Calculated properties

[GGA-PBEsol] Na2La2Zr3O10 in I4/mmm (remark: without LO-TO splitting): ω_max(Γ) = 772 cm^-1
[r²SCAN] Sc2InN3 in P-3m1, trigonal, +1% uniaxial strain parallel to [0001]: computed minimum direct band gap = 2.430 eV
[GGA-PBE] HoSc3V4Si4 in Pm, monoclinic: mean atomic volume = 17.2 Å^3/atom
[r²SCAN] ordered AlP0.75Sb0.25 in Cm, monoclinic: mean atomic volume = 22.5 Å^3/atom
[PBEsol+SOC] Zr3Al in Pm-3m: D(E) averaged from about 0.2 eV below to about 0.2 eV above E_F = 0.754 states/eV per atom, mean Fermi speed = 3.227 10⁵ m/s
[GGA-PBE] In2NAs in R3m, rhombohedral: unit-cell parameter a = 3.927 Å, c lattice constant = 20.02 Å, mass density = 5.934 g/cm³, average nearest-neighbour interatomic distance = 2.322 Å, d_min(N–first shell) = 2.185 Å, maximum distance from N to its first-shell neighbors = 2.338 Å
[PW91] ZrNCl, sheet: electron affinity (EA) = 4.74 eV
[LDA] Hf5NbN6 in C2/m, monoclinic, under biaxial strain of -0.75% in the (001) plane: D(E) averaged from about 0.4 eV below to about 0.4 eV above E_F = 0.296 states/eV per atom
[GGA-PBE] V4Ru11Ge5 in R-3m, rhombohedral: maximum local spin moment = 0.860 μB
[LDA] Hg3Sb in Pm-3m, cubic: computed band gap E_g = 0.00 eV
[PBE+D3(BJ)] wurtzite ZnO in P63mc, hexagonal, under biaxial strain of -1.5% in the (0001) plane: mean atomic volume = 11.9 Å^3/atom; vs expt.: unstrained ZnO (P63mc): volume = 11.90 Å³/atom (293 K, diffraction)
[LDA] InOBr in Pmmn, orthorhombic: computed minimum direct band gap = 1.935 eV
[MACE-MPA-0 (machine-learned potential)] Cu5Co3 in Im-3m, cubic: lowest Γ-point phonon frequency excluding acoustic modes (imaginary reported as negative) = -104.0 cm^-1
[AM05] SrHF in F-43m, cubic: computed minimum direct band gap = 4.672 eV
[MACE-MPA-0 (machine-learned potential)] CoPt3Ni2Si3 in P3m1, trigonal: E_f = -0.38 eV per atom
[LDA] ordered Mg0.5Zn2.5Sb2 in P-42m, tetragonal: mean atomic volume = 24.5 Å^3/atom
[GGA-PBEsol] ordered Mg0.75Zn0.25F2 in Pmmm, orthorhombic: average electron effective mass = 0.55 m_0
[r²SCAN] GaAlBAs3 in C2221, orthorhombic (remark: doubtful: it includes the strain energy of another functional's geometry): E_f = -0.29 eV per atom
[r²SCAN] K2Ag2SeTe in P4mm, +2.4% uniaxial strain along [001]: strain energy per atom = 1.160 meV atom⁻¹, uniaxial stress (tension positive) = 0.679 GPa
[MEAM (force field)] rock salt TiN in Fm-3m, cubic, under biaxial strain of +0.75% in the (001) plane (remark: without LO-TO splitting): ω_max(Γ) = 480 cm^-1
[GGA-PBE] GaAl2AsSb2 in P3m1, trigonal, under biaxial strain of -1.5% in the (0001) plane: lowest Γ-point phonon frequency excluding acoustic modes (imaginary reported as negative) = 43.34 cm^-1
[r²SCAN] K2Nb4Cr2O13 in C2/m, monoclinic: net magnetization = 0.00 μB/atom
[PBE+D3(BJ)] BeBrCl in Pbam, orthorhombic, -2% uniaxial strain parallel to [001]: computed minimum direct band gap = 5.955 eV
[r²SCAN] TiNbGeSi3 in C2, monoclinic, +1% uniaxial strain parallel to [100]: computed band gap E_g = 0.00 eV